DFT results

tetragonal Hf₃SnO₈ (P4̄m2, tetragonal) by r²SCAN -> calculated smallest direct gap 3.304 eV
trigonal Al₃As₂Sb (P3m1, trigonal) by vdW-DF-cx -> mean electron effective mass 0.10 electron masses
trigonal Ga₂AlAs₃ (P3m1, trigonal) by GFN1-xTB (tight binding) -> lowest optical phonon at the zone centre (negative if imaginary) 42.80 cm⁻¹
tetragonal Hg₂Ca₂AsSb (P4mm, tetragonal) by PBE (remark: without LO-TO splitting) -> highest zone-center phonon frequency 200 cm⁻¹
cubic Ta₂MoLi (Fm3̄m, cubic), on the lattice of Ta2MoZn by r²SCAN -> lowest optical phonon at the zone centre (negative if imaginary) 104.8 cm⁻¹
trigonal YScV₂O₆ (P3̄m1, trigonal), spins ferromagnetic by r²SCAN -> density of states within about 0.2 eV of the Fermi level 0.292 states/eV per atom, spin polarisation near the Fermi level 93.64 %, largest spin moment on one atom 1.865 μB
ZrS2 (P-3m1) by r2SCAN+rVV10 -> volume 22.8 Å³ per atom
orthorhombic TiGeO₄ (Cmmm, orthorhombic), -0.5% biaxial strain in the (010) plane by PET-OMAD-S (machine-learned potential) -> volume 9.8 Å³ per atom
α-silver(II) fluoride (Pbca, orthorhombic), +3% biaxial strain in the (001) plane, other dimensions held by LDA -> density of states within about 0.4 eV of the Fermi level 0.487 states/eV per atom
westerveldite (iron arsenide), -0.8% biaxial strain in the (001) plane by PBEsol -> lattice constant a 5.340 Å, lattice constant b 3.193 Å, lattice constant c 6.000 Å, density 8.490 g/cm³, mean distance to the nearest neighbour 2.298 Å, shortest distance from As to its first shell of neighbours 2.298 Å [experiment: FeAs (MnP-type orthorhombic, Pnma): a = 5.443, b = 3.374, c = 6.028 Å (Pnma setting, Guinier X-ray powder diffraction, on the paper's own axes); unstrained FeAs (Pnma): density = 7.83 g/cm³]
trigonal ZnCdSeTe (P3m1, trigonal) by PBEsol -> density 5.681 g/cm³, mean distance to the nearest neighbour 2.540 Å, lattice constant a 4.292 Å, lattice constant c 7.040 Å, mean distance from the Zn site to its 4 nearest neighbours 2.584 Å
orthorhombic HfTi₃O₈ (C222, orthorhombic) by r2SCAN+D3(BJ)-ATM (remark: doubtful) -> hole mass (harmonic mean over directions) 2.394 m_e